At the DFT (PBEsol) level, tetragonal W₃MoGe₃Si₅ (P4mm) (+2.4% equibiaxial strain in (001)) shows a density of states within about 0.4 eV of the Fermi level of 0.157 states/eV per atom, an energy relative to the unstrained cell of 22.24 meV/atom and a mean in-plane stress, positive in tension of 10.41 GPa.
At the DFT (PBE) level, monoclinic CSi₃ (C2/m) shows a volume of 14.9 Å³ per atom.
In experiments on Li2Te (Fm-3m), the density is 3.39 g/cm³ (fluorite, X-ray) and a = 6.517 Å (antifluorite). At the DFT (PBE) level, antifluorite lithium telluride (Fm3̄m) shows a density of 3.399 g/cm³, a mean distance to the nearest neighbour of 2.821 Å, a lattice constant a of 6.515 Å and a mean distance from the Te site to its 8 nearest neighbours of 2.821 Å.
Experimentally, Ag2Te (P21/c) has a volume of 22.58 Å³/atom (295 K, diffraction). At the DFT-LDA level, antifluorite silver telluride shows a volume of 22.9 Å³ per atom.